Mg3ZnO4 in Pmmm, at 4 GPa by HSE06+BSE => BSE refractive index at 589 nm 1.901
MoGaB4 in Immm by DFT-LDA => DOS within ~0.2 eV of E_F 0.384 states/eV per atom
orpiment (As2S3) in P2_1/c by r2SCAN+D3(BJ) => cell volume per atom 23.6 Å³ per atom [observed: volume = 23.38 Å³/atom (diffraction)]
As4Te4SeS in P2/m by HSE06+D3(BJ) => average electron effective mass 0.10 m_0
HgGa2SeTe3 in P1 by r2SCAN meta-GGA => direction-averaged hole mass m_h (harmonic mean) 0.253 m_0
InAlP2 in P-4m2, +2% biaxial strain in the (001) plane by AM05 => total energy per atom referenced to zero strain 5.748 meV atom⁻¹, avg. in-plane stress (+ = tension) 2.017 GPa
CsInS2 in I-4m2 by HSE06 hybrid DFT (remark: without LO-TO splitting) => highest-frequency Γ mode without LO–TO splitting 288 cm-1
Sn2Ge5C in Cmm2, +0.8% biaxial strain in the (100) plane by r2SCAN meta-GGA => DOS within ~0.2 eV of E_F 0.106 states/eV per atom, total energy per atom referenced to zero strain 1.404 meV atom⁻¹, avg. in-plane stress (+ = tension) 1.224 GPa